Crystal	Space group	Method	V/N [A^3/atom]	experiment
ordered Al0.25In0.75Sb	No. 215	LDA	31.8	-
wurtzite ZnSe	-	LDA	21.8	volume = 22.39 Å³/atom (diffraction)